Computed values

- Nb2ScYO8 [P2]: SevenNet-0+D3(BJ) (machine-learned potential) average volume per atom 12 Å^3/atom
- WGe2 [I4/mmm]: GGA-PBE average volume per atom 15 Å^3/atom
- CoRu [P-3m1]: SevenNet-l3i5 (machine-learned potential) average volume per atom 13 Å^3/atom
- Al3Ga2InPN5 [Cm]: SCAN average volume per atom 13 Å^3/atom
- BaCu2O2 [I41/amd]: SevenNet-0 (machine-learned potential) average volume per atom 17 Å^3/atom [lab value: volume 16.48 Å³/atom (diffraction)]
- SnHfGe3SiN8 [Pm]: PET-MAD-S 1.6 (machine-learned potential) average volume per atom 13 Å^3/atom
- Ta2ScLaO8 [C2]: DFT-LDA average volume per atom 12 Å^3/atom
- Sn2S3Se [R-3m]: r²SCAN average volume per atom 25 Å^3/atom
- Zn5Hg3S8 [Pm]: PBE+D3(BJ) average volume per atom 21 Å^3/atom
- cubic CdTe: Stillinger-Weber (force field) average volume per atom 34 Å^3/atom [lab value: volume 34.01 Å³/atom (diffraction)]
- TiZrO4 [P21]: MACE-MPA-0+D3(BJ) (machine-learned potential) average volume per atom 11 Å^3/atom
- HfTiGe2Si2 [C2]: GGA-PBE average volume per atom 16 Å^3/atom
- Sn4GeC3 [P-43m]: GGA-PBE average volume per atom 20 Å^3/atom
- W2TaHf2C5 [C2/m]: PET-OMat-S (machine-learned potential) average volume per atom 11 Å^3/atom
- La4Zr2SiO12 [R-3]: GGA-PBEsol average volume per atom 12 Å^3/atom
- CeHfO4 [P4/mmm]: GGA-PBEsol average volume per atom 12 Å^3/atom
- MgBaLi2P2O8 [P-3]: PBEsol+D3 average volume per atom 11 Å^3/atom
- Pb4SSeTe2 [P-1]: GGA-PBEsol average volume per atom 30 Å^3/atom
- In2PAs [P213]: GGA-PBE average volume per atom 25 Å^3/atom
- NiHfSi2 [Pmn21]: SevenNet-l3i5 (machine-learned potential) average volume per atom 14 Å^3/atom
- TiBr3 [R-3]: PBE+D3(BJ) average volume per atom 27 Å^3/atom [lab value: volume 28.21 Å³/atom (diffraction)]
- Cs2InAlBr4Cl2 [I4/mmm]: MACE-MPA-0 (machine-learned potential) average volume per atom 37 Å^3/atom
- zinc blende AlP [F-43m]: SevenNet-l3i5 (machine-learned potential) average volume per atom 21 Å^3/atom
- rutile TiO2 [P42/mnm]: PET-OMat-S (machine-learned potential) average volume per atom 11 Å^3/atom [lab value: volume 10.41 Å³/atom (diffraction)]
- NiPdGeSi [Pmc21]: r²SCAN average volume per atom 14 Å^3/atom
- bcc Ba: r²SCAN average volume per atom 65 Å^3/atom [lab value: volume 62.50 Å³/atom (5 K, diffraction)]
- Bi2Sb2SeS3Te2 [Pm]: DFT-LDA average volume per atom 27 Å^3/atom
- TiGeSb [P4/nmm]: GGA-PBEsol average volume per atom 18 Å^3/atom [lab value: volume 18.76 Å³/atom (295 K, diffraction)]
- SnZn2SiO6 [R-3]: rigid-ion Morse (force field) average volume per atom 10 Å^3/atom
- Zn4S2SeTe [Pm]: GGA-PBEsol average volume per atom 22 Å^3/atom
- wurtzite CuCl: SevenNet-l3i5 (machine-learned potential) average volume per atom 20 Å^3/atom [lab value: volume 21.25 Å³/atom (diffraction)]
- NbTaO5 [P2/m]: GGA-PBEsol average volume per atom 17 Å^3/atom